First-principles data

Calculations on Ge substituting for Si in SrSiO3 (Pna21) (1 in 8) with HSE06 hybrid DFT yield a theoretical widest gap near the Fermi level of 5.912 eV and a theoretical gap between filled and empty levels of 5.912 eV.

With M05, we obtain for orthorhombic zinc silicon nitride (Pna2_1, No. 33) a theoretical widest gap near the Fermi level of 6.005 eV and a theoretical gap between filled and empty levels of 6.005 eV.

Calculations on the Pd_{Ta} defect in Ba2BiTaO6 (R-3, No. 148) (1-in-4 replacement) with HSE06 hybrid DFT (remark: doubtful) yield a theoretical widest gap near the Fermi level of 0.472 eV. In the lab, Ba2BiTaO6 (R-3) shows a band gap of 3.2 eV (film, 40 nm, optical absorption).

With HSE06 hybrid DFT, we obtain for In2GaAl4P7 (Imm2) a theoretical widest gap near the Fermi level of 2.032 eV and a theoretical gap between filled and empty levels of 2.032 eV.

Calculations on CsSiP2O7F (P2_1, No. 4) with HSE06 hybrid DFT yield a theoretical widest gap near the Fermi level of 7.178 eV and a theoretical gap between filled and empty levels of 7.178 eV.

Calculations on the V_{O}^0 defect (site 2 of 5) in BaUSi2O8 (Cmcm, No. 63) (supercell size: 24 atoms) with DD-r2SCANH (remark: doubtful) yield a theoretical widest gap near the Fermi level of 2.452 eV.

With DFT-LDA, we obtain for C substituting for S (2-fold site) in stibnite Sb2S3 (Pnma) (1 in 24) a theoretical widest gap near the Fermi level of 0.885 eV and a theoretical gap between filled and empty levels of 0.000 eV. Experiment gives undoped Sb2S3 (orthorhombic, Pnma) a band gap of 1.7 eV (300 K).

Calculations on Zn5S2Se3 (Cm, No. 8) with r2SCAN meta-GGA yield a theoretical widest gap near the Fermi level of 2.089 eV and a theoretical gap between filled and empty levels of 2.089 eV. Experimentally, ZnS0.4Se0.6 (alloy, F-43m) has a band gap of 2.83 eV (film, optical transmittance).

With HSE06 hybrid DFT, we obtain for CsKO2 (C2/c) a theoretical widest gap near the Fermi level of 3.546 eV and a theoretical gap between filled and empty levels of 3.546 eV.

Calculations on Cs6Li9SBr14 (Cm, No. 8) with HSE06 hybrid DFT yield a theoretical widest gap near the Fermi level of 2.666 eV, a theoretical gap between filled and empty levels of 2.317 eV and a largest spin moment on one atom of 0.576 μB.

With HSE06 hybrid DFT, we obtain for the Ge_{Ti}^0 defect (site 1 of 2) in Ti3Pt3Ge2Si (Imm2, No. 44) (supercell size: 36 atoms) a theoretical widest gap near the Fermi level of 0.822 eV and a theoretical gap between filled and empty levels of 0.822 eV.

Calculations on SrAg2SnS3Se (P1, No. 1) with DD-r2SCANH yield a theoretical widest gap near the Fermi level of 1.357 eV and a theoretical gap between filled and empty levels of 1.357 eV.

With HSE06 hybrid DFT, we obtain for a neutral N vacancy (5-fold site) in Mg3MnN3 (Cmcm) (28-atom cell) a theoretical widest gap near the Fermi level of 0.565 eV, a theoretical gap between filled and empty levels of 0.565 eV, a net spin moment of the cell of 1 μB and a largest spin moment on one atom of 3.311 μB.

With DFT (PBEsol), we obtain for Ca substituting for Hf in cotunnite HfO2 (Pnma) (1 in 16) a theoretical widest gap near the Fermi level of 3.443 eV and a theoretical gap between filled and empty levels of 0.000 eV. Experiment gives undoped HfO2 (phase not stated) a band gap of 5.8 eV (approximate value).

With HSE06 hybrid DFT, we obtain for a neutral S interstitial in Ba4Bi2S (C2/m) (28-atom cell) a theoretical widest gap near the Fermi level of 0.770 eV and a theoretical gap between filled and empty levels of 0.770 eV.

Calculations on Mo4SSe3Te4 (P1) with HSE06 hybrid DFT yield a theoretical widest gap near the Fermi level of 0.903 eV and a theoretical gap between filled and empty levels of 0.903 eV.

With DFT (PBEsol), we obtain for Si substituting for In (site 2 of 2) in ScIn2GaN4 (R3m) (1 in 8) a theoretical widest gap near the Fermi level of 0.455 eV and a theoretical gap between filled and empty levels of 0.000 eV.

With r2SCAN meta-GGA, we obtain for GaAlO3 (Cm, No. 8) a theoretical widest gap near the Fermi level of 3.726 eV and a theoretical gap between filled and empty levels of 3.726 eV. Experimentally, GaAlO3 (alloy, R-3c) has a band gap of 6.45 eV (film, XPS energy-loss onset).

Calculations on In3Ga5Se8 (P3m1, No. 156) with HSEsol yield a theoretical widest gap near the Fermi level of 1.236 eV and a theoretical gap between filled and empty levels of 1.236 eV.

Calculations on the Co_{V} defect in tricalcium divanadate (C2/m, No. 12) (1-in-8 replacement) with DD-r2SCANH yield a theoretical widest gap near the Fermi level of 3.289 eV, a theoretical gap between filled and empty levels of 3.289 eV, a net spin moment of the cell of 4 μB and a largest spin moment on one atom of 2.642 μB. As measured, undoped Ca3V2O8 (R3c) has an optical gap of 3.55 eV (powder, UV-vis diffuse reflectance onset).

Calculations on the Pt_{Ni} defect in CdNiC2O6 (R-3, No. 148) (1-in-7 replacement) with HSE06 hybrid DFT yield a theoretical widest gap near the Fermi level of 3.398 eV, a theoretical gap between filled and empty levels of 3.398 eV, a net spin moment of the cell of 12 μB and a largest spin moment on one atom of 1.772 μB.

With HSE06 hybrid DFT, we obtain for In4AlN5 (R3m, No. 160) a theoretical widest gap near the Fermi level of 0.990 eV and a theoretical gap between filled and empty levels of 0.990 eV.

With HSE12s, we obtain for the Te_{S} defect (site 5 of 10) in AgZn3InS5 (P1, No. 1) (1-in-20 replacement) a theoretical widest gap near the Fermi level of 2.427 eV and a theoretical gap between filled and empty levels of 2.427 eV.

With HSE06 hybrid DFT, we obtain for the Se_{Cl} defect in Cs2TlTiCl6 (R-3, No. 148) (1-in-18 replacement) (remark: doubtful) a theoretical widest gap near the Fermi level of 2.434 eV.